Computed values

1. Ti3Pd3Ge2Si (P-62m): r2SCAN-L V/N 15.4 Å³ per atom
2. BeZnCd$_{4}$Te$_{6}$ (Cm, no. 8): PBEsol V/N 30.5 Å³ per atom
3. CsRbLi2Cd2Te4 (C222): r2SCAN V/N 33.6 Å³ per atom
4. Sn$_{2}$HgS$_{3}$ (I4/mmm, no. 139): PBEsol V/N 22.4 Å³ per atom
5. B2 OsAl: SevenNet-l3i5 (machine-learned potential) V/N 13.8 Å³ per atom
6. Hf2CoAu (P21/m): PBEsol V/N 17.4 Å³ per atom
7. AgCuNiSn (R$\bar{3}$m, no. 166): r2SCAN V/N 14.9 Å³ per atom
8. CuAg (Pmma, no. 51): PBEsol V/N 14.1 Å³ per atom
9. Ti$_{2}$Cr (I4/mmm, no. 139): r2SCAN+rVV10 V/N 15.0 Å³ per atom
10. Sb$_{2}$OS$_{2}$ (Cmc2$_{1}$, no. 36): r2SCAN V/N 22.0 Å³ per atom [observed: Sb2OS2 (P-1): volume 22.01 Å³/atom (diffraction)]
11. Cs$_{2}$MoOF$_{5}$ (I4mm, no. 107): PET-OMat-S (machine-learned potential) V/N 22.9 Å³ per atom
12. Cs$_{2}$TeI$_{4}$ (I4/mmm, no. 139): PBEsol V/N 50.5 Å³ per atom
13. Hf$_{4}$SSe$_{6}$Te (Cm, no. 8): rVV10 V/N 26.3 Å³ per atom
14. Ba$_{2}$SrCaTi$_{4}$O$_{12}$ (I4mm, no. 107): r2SCAN+rVV10 V/N 12.2 Å³ per atom
15. SrSeO4 (P21/c): PBEsol V/N 14.4 Å³ per atom [observed: volume 14.52 Å³/atom (diffraction)]
16. KIrS2 (R3m): r2SCAN V/N 20.2 Å³ per atom
17. Zr$_{3}$TaTe$_{8}$ (R$\bar{3}$m, no. 166): rVV10 V/N 31.3 Å³ per atom
18. MnNi$_{3}$Ga (C2/c, no. 15): PET-OMat-S (machine-learned potential) V/N 11.7 Å³ per atom
19. Ca$_{3}$Ag$_{3}$As$_{2}$P (P$\bar{6}$2m, no. 189): MACE-MPA-0+D3(BJ) (machine-learned potential) V/N 20.3 Å³ per atom
20. Fe$_{2}$Ge (I4/mmm, no. 139): MACE-MPA-0 (machine-learned potential) V/N 12.5 Å³ per atom
21. Si$_{4}$CGe$_{3}$ (Pmm2, no. 25): r2SCAN V/N 18.0 Å³ per atom
22. CdSn5Te6 (C2/m): PBEsol V/N 30.4 Å³ per atom
23. Ru$_{3}$Ir (P$\bar{6}$m2, no. 187): PET-OMat-S (machine-learned potential) V/N 13.9 Å³ per atom
24. MgAl$_{2}$HfO$_{6}$ (R3, no. 146): r2SCAN-L V/N 9.7 Å³ per atom